1144-type RbCaFe4As4: calculated and measured properties

Lattice constant c
- calculated, PBE: 12.47 Å
- measured: 13.104 Å

Lattice constant a
- calculated, PBE: 3.952 Å
- measured: 3.876 Å